weberite Ca<sub>2</sub>Sb<sub>2</sub>O<sub>7</sub>, Sn atom occupying a Sb lattice site (Sn<sub>Sb</sub>) (site 1 of 2), 1 in 8
functional: HSE06
calculated largest energy gap near the Fermi level: 3.158 eV
calculated energy gap between occupied and unoccupied states: 0.489 eV
net magnetic moment of the simulation cell (spin only): 1 μ_B
largest local magnetic moment (spin contribution): 0.382 μ_B
expt.: undoped Ca2Sb2O7 (weberite, Imma): band gap 3.9 eV

GaAl<sub>3</sub>As<sub>3</sub>Sb (Amm2)
functional: r2SCAN+SOC
calculated largest energy gap near the Fermi level: 0.440 eV
calculated energy gap between occupied and unoccupied states: 0.440 eV

LaTiNO<sub>2</sub> (P1)
functional: PBEsol
calculated largest energy gap near the Fermi level: 1.244 eV
calculated energy gap between occupied and unoccupied states: 1.244 eV

cryolite-type Na<sub>3</sub>VF<sub>6</sub>
functional: HSE06
remark: doubtful
calculated largest energy gap near the Fermi level: 3.714 eV

VOF<sub>2</sub> (Pnn2)
functional: PBEsol
calculated largest energy gap near the Fermi level: 2.570 eV
calculated energy gap between occupied and unoccupied states: 0.309 eV

RaB<sub>2</sub>SnO<sub>6</sub> (R-3)
functional: HSE06
calculated largest energy gap near the Fermi level: 5.496 eV
calculated energy gap between occupied and unoccupied states: 5.496 eV

Cd4HgTe5 (I-4m2)
functional: optB88-vdW
calculated largest energy gap near the Fermi level: 0.275 eV
calculated energy gap between occupied and unoccupied states: 0.275 eV
expt.: Cd4HgTe5 (alloy, F-43m): band gap 1.05 eV (300 K, optical transmission)

GeBi2Te4 (R-3m)
functional: DD-r2SCANH
calculated largest energy gap near the Fermi level: 0.929 eV
calculated energy gap between occupied and unoccupied states: 0.929 eV
expt.: band gap 0.18 eV